First-principles data

When zinc blende beryllium telluride (-1% [111] uniaxial strain) is calculated with DFT (PBEsol), the bulk modulus is 63 GPa. Experimentally, unstrained BeTe (zinc blende (B3), F-43m) has a bulk modulus of 66.8 GPa (powder, 300 K).